Computed values

formula, symmetry, case, theory, calculated Eg^dir [eV], observed
GaAl₂N₃, "C222, no. 21", at 2.5 GPa, HSE06@PBE, 4.721, "GaAl2N3 (alloy, P63mc): band gap 4.87 eV (film, optical transmittance and reflectance)"
NaNbS2, P63/mmc, -3.6% biaxial strain in the (10-10) plane, HSE06@PBE, 1.893, -
Si2GeO6, C222, +1% biaxial strain in the (001) plane, HSE06@PBE, 6.709, -
In₂GaAlAs₄, "Cm, no. 8", -, HSEsol, 0.713, -
HfTi3O8, C2/m, -3% uniaxial strain along [010], GFN1-xTB (tight binding), 1.470, -
LaScAl₂O₆, "Fm3̄m, no. 225", -, r2SCAN, 2.149, -
AgInSeS, I212121, -, PBE0, 1.799, -
W3MoSe6Te2, Pmm2, -1% uniaxial strain along [001], HSE06@PBE, 1.359, -
arsenic(III) telluride, -, "2D form, biaxially strained in plane by -0.8%", PBE0@PBE, 1.790, -
Ga2AlP3, I-4m2, -, GW (G0W0@PBEsol), 2.449, -
HgZnSeTe, "R3m, no. 160", in the CdZnSeTe lattice, HSE06, 0.667, -
GaAl₂As₂Sb, "Cm, no. 8", -, GW (G0W0@PBE), 1.456, -